{"compound": "AgH2As3O9", "space_group": "P-1", "method": "r2SCAN+rVV10", "bulk modulus [GPa]": 50}
{"compound": "Al15NiMg8O32", "space_group": "R-3m", "method": "r²SCAN", "density [g/cm³]": 3.66, "cohesive energy [eV/atom]": 6.04}
{"compound": "CuYTe2", "space_group": "P2/m", "observed": "CuYTe2 (low-temperature trigonal, P-3m1): band gap 0.6 eV (ceramic)", "method": "HSE06", "computed band gap [eV]": 0.8}
{"compound": "In2Sr3O6", "space_group": "I4/mmm", "method": "r²SCAN", "surface energy of the lowest termination of (001) [J/m²]": 0.915}